First-principles data

compound, space group, case, method, remark, result, experimental value
hafnium ditelluride, -, two-dimensional crystal, MS2, -, work function 4.9 eV, -
ordered Y2Hf0.5Zr0.5O5, "Amm2, no. 38", "+2.25% equibiaxial strain in (100), other strain components zero", SevenNet-0 (machine-learned potential), -, "energy relative to the unstrained cell 16.03 meV/atom; mean in-plane stress, positive in tension 6.796 GPa", -
MnZn4, "Im-3m, no. 229", -1% axial strain in the [001] direction, PBE, not the ground state, volume 18 Å³ per atom, -
RuCrCN, "P6_3mc, no. 186", -, r2SCAN+rVV10, -, density of states within about 0.2 eV of the Fermi level 0.666 states/eV per atom, -
ordered Hf0.5Zr0.5W0.5Mo1.5, "R3m, no. 160", (0001)-plane biaxial strain: +1.5%, PET-OMat-S (machine-learned potential), -, "energy relative to the unstrained cell 7.273 meV/atom; mean in-plane stress, positive in tension 4.207 GPa", -
ordered AlP0.625As0.375, "Pm, no. 6", -, LDA, -, volume 21 Å³ per atom, -
Al, Fm-3m, -, r2SCAN, -, volume 16 Å³ per atom, volume = 16.60 Å³/atom (diffraction)
STO, "Amm2, no. 38", P = 1.5 GPa, PBEsol, -, lowest optical phonon at the zone centre (negative if imaginary) 12.86 cm⁻¹; mean electronic relative permittivity 6.319; long-wavelength refractive index (mean over directions) 2.514, "SrTiO3 (Pm-3m) at ambient pressure: electronic permittivity = 6.1 (refractive index squared), refractive index = 2.49"